Calculated properties

beta-tridymite SiO2 (P6_3/mmc), at 4 gigapascals by non-SCC DFTB (tight binding) -> volume per atom 15.8 Å3/atom; vs measured: SiO2 (P63/mmc) at ambient pressure: volume = 15.23 Å³/atom (diffraction)